Simulation summary

With RPBE, we obtain for RuMo [R-3m] (at the lattice parameters of RuNi) a density of states N(E) averaged over approximately E_F ± 0.2 eV of 0.894 states/eV per atom and a Fermi velocity averaged over the Fermi surface of 6.500 10⁵ m/s.
Calculations on LaIr3B2 [P6/mmm] with GGA-PBEsol yield a density of states N(E) averaged over approximately E_F ± 0.2 eV of 0.387 states/eV per atom, an ab-plane unscreened plasma frequency of 3.486 eV, an orientation-averaged ρλ product of 16.49 10⁻¹⁶ Ω m², a resistivity–mean free path product in the basal plane of 22.47 10⁻¹⁶ Ω m² and a bulk resistivity × MFP, c direction of 10.76 10⁻¹⁶ Ω m².
With r²SCAN, we obtain for Mo2AlN [P63/mmc] (at the lattice parameters of Ti2AlN) a density of states N(E) averaged over approximately E_F ± 0.2 eV of 0.900 states/eV per atom.
Calculations on Li3Ga2 [R-3m] (applied [0001]–[11-20] shear of +5.4%) with GGA-PBEsol yield a density of states N(E) averaged over approximately E_F ± 0.2 eV of 0.183 states/eV per atom, a polarization-averaged intraband plasma energy of 5.654 eV, an orientation-averaged ρλ product of 15.18 10⁻¹⁶ Ω m², a strain energy E_s of 3.775 meV/atom and a shear stress component of 1.608 GPa.
With GGA-PBE, we obtain for YNi2B2C [I4/mmm] (-2% biaxial strain in the (001) plane) a density of states N(E) averaged over approximately E_F ± 0.2 eV of 0.498 states/eV per atom, a strain energy E_s of 8.286 meV/atom and a mean biaxial stress (tension positive) of -6.490 GPa.
Calculations on TiP2 [P6/mmm] with DFT-LDA yield a density of states N(E) averaged over approximately E_F ± 0.2 eV of 0.780 states/eV per atom and a Fermi velocity averaged over the Fermi surface of 5.117 10⁵ m/s.
With GGA-PBE, we obtain for rock-salt HfC (-1% (110) biaxial strain) a density of states N(E) averaged over approximately E_F ± 0.2 eV of 0.142 states/eV per atom, a polarization-averaged intraband plasma energy of 3.492 eV, an orientation-averaged ρλ product of 28.07 10⁻¹⁶ Ω m², a strain energy E_s of 4.338 meV/atom and a mean biaxial stress (tension positive) of -5.591 GPa.
With GGA-PBE, we obtain for B2 ZnAu a density of states N(E) averaged over approximately E_F ± 0.2 eV of 0.221 states/eV per atom.
With DFT-LDA, we obtain for L12 ZnPt3 [Pm-3m] (remark: doubtful) a density of states N(E) averaged over approximately E_F ± 0.2 eV of 0.883 states/eV per atom and a Fermi velocity averaged over the Fermi surface of 4.126 10⁵ m/s.
Calculations on hcp Ag [P63/mmc] (hexagonal close-packed starting structure) with GGA-PBEsol yield a density of states N(E) averaged over approximately E_F ± 0.2 eV of 0.290 states/eV per atom, a Fermi velocity averaged over the Fermi surface of 12.89 10⁵ m/s, a shear modulus (VRH average) of 35.43 GPa, a VRH Young's modulus of 96.53 GPa, an E − E_fcc of 4.09 meV/atom and a ν_H of 0.362. In the lab, Ag (Fm-3m) shows a shear modulus of 29 GPa (polycrystal, cast block, average over directions, torsion) and a Young's modulus of 75 GPa (293 K). In the lab, Ag (fcc, Fm-3m) shows a Poisson's ratio of 0.38.
Calculations on bcc Mo (+0.8% (001) biaxial strain) with GGA-PBEsol yield a density of states N(E) averaged over approximately E_F ± 0.2 eV of 0.625 states/eV per atom, a Fermi velocity averaged over the Fermi surface of 7.890 10⁵ m/s, a polarization-averaged intraband plasma energy of 8.693 eV, an ab-plane unscreened plasma frequency of 8.653 eV, an unscreened plasma frequency along c of 8.771 eV and an orientation-averaged ρλ product of 5.961 10⁻¹⁶ Ω m². Experimentally, Mo (Im-3m) has a product of resistivity and mean free path of 6.2 10⁻¹⁶ Ω m² (film, 295 K, by Fuchs' model, Fuchs-Sondheimer fit of resistivity against thickness). Experimentally, unstrained Mo (Im-3m) has a plasma energy of 7.5 eV and a plasma energy of 5.78 eV (from infrared Drude fit, optical).
Calculations on Tl [P63/mmc] with GGA-PBE yield a density of states N(E) averaged over approximately E_F ± 0.2 eV of 0.447 states/eV per atom and a Fermi velocity averaged over the Fermi surface of 10.56 10⁵ m/s.
With r²SCAN, we obtain for LaAuSn [P63mc] (at the lattice parameters of LaAuGe) (remark: doubtful) a density of states N(E) averaged over approximately E_F ± 0.2 eV of 0.264 states/eV per atom.
With r²SCAN, we obtain for YMgGe [P63/mmc] a density of states N(E) averaged over approximately E_F ± 0.2 eV of 0.461 states/eV per atom.
With GGA-PBEsol, we obtain for fluorite-type ScH2 [Fm-3m] a density of states N(E) averaged over approximately E_F ± 0.2 eV of 0.234 states/eV per atom, a Fermi velocity averaged over the Fermi surface of 5.662 10⁵ m/s and a C44 of 82.63 GPa.
With r²SCAN, we obtain for rock-salt TiC [Fm-3m] (+1.6% biaxial strain in the (110) plane) a density of states N(E) averaged over approximately E_F ± 0.2 eV of 0.132 states/eV per atom, a polarization-averaged intraband plasma energy of 3.801 eV, an orientation-averaged ρλ product of 23.41 10⁻¹⁶ Ω m², a strain energy E_s of 8.936 meV/atom and a mean biaxial stress (tension positive) of 8.688 GPa.
Calculations on L10 PdAg with rVV10 yield a density of states N(E) averaged over approximately E_F ± 0.2 eV of 0.457 states/eV per atom, a Fermi velocity averaged over the Fermi surface of 6.840 10⁵ m/s, a polarization-averaged intraband plasma energy of 6.416 eV, an ab-plane unscreened plasma frequency of 6.616 eV, an unscreened plasma frequency along c of 5.996 eV and an orientation-averaged ρλ product of 9.974 10⁻¹⁶ Ω m².
Calculations on AlB2-type HfB2 with GGA-PBE yield a density of states N(E) averaged over approximately E_F ± 0.2 eV of 0.094 states/eV per atom, a shear modulus (VRH average) of 245.5 GPa, a VRH Young's modulus of 556.7 GPa, a C11 of 604.1 GPa, a C12 of 62.77 GPa and a C13 of 124.7 GPa. In the lab, HfB2 (P6/mmm) shows a shear modulus of 223 GPa (ceramic) and a Young's modulus of 500 GPa (polycrystal).
Calculations on hexagonal close-packed Ca (unrelaxed symmetry: Cmcm) with DFT-LDA yield a density of states N(E) averaged over approximately E_F ± 0.2 eV of 1.200 states/eV per atom, a Fermi velocity averaged over the Fermi surface of 2.822 10⁵ m/s, a polarization-averaged intraband plasma energy of 2.864 eV, an ab-plane unscreened plasma frequency of 2.612 eV, an unscreened plasma frequency along c of 3.311 eV and an orientation-averaged ρλ product of 22.09 10⁻¹⁶ Ω m².
With GGA-PBEsol, we obtain for CuAl [P63/mmc] (at the lattice parameters of AgAl) a density of states N(E) averaged over approximately E_F ± 0.2 eV of 0.370 states/eV per atom, a Fermi velocity averaged over the Fermi surface of 7.732 10⁵ m/s, a C11 of 45.10 GPa, a C12 of 51.65 GPa, a C13 of 18.46 GPa and a C33 of 93.05 GPa.
With GGA-PBE, we obtain for AgCNi3 [Pm-3m] (at the lattice parameters of MgCNi3) a density of states N(E) averaged over approximately E_F ± 0.2 eV of 1.015 states/eV per atom and a largest on-site spin moment of 0.000 μB.
With GGA-PBEsol, we obtain for beta1-Cu3Al [Fm-3m] (+2.4% (001) biaxial strain) a density of states N(E) averaged over approximately E_F ± 0.2 eV of 0.266 states/eV per atom, a Fermi velocity averaged over the Fermi surface of 11.74 10⁵ m/s, a polarization-averaged intraband plasma energy of 9.107 eV, an ab-plane unscreened plasma frequency of 9.142 eV, an unscreened plasma frequency along c of 9.038 eV and an orientation-averaged ρλ product of 7.111 10⁻¹⁶ Ω m².
Calculations on rutile IrO2 with LAK yield a density of states N(E) averaged over approximately E_F ± 0.2 eV of 0.478 states/eV per atom.
With DFT-LDA, we obtain for AuCuAl2 [P2/m] a density of states N(E) averaged over approximately E_F ± 0.2 eV of 0.303 states/eV per atom and a Fermi velocity averaged over the Fermi surface of 9.053 10⁵ m/s.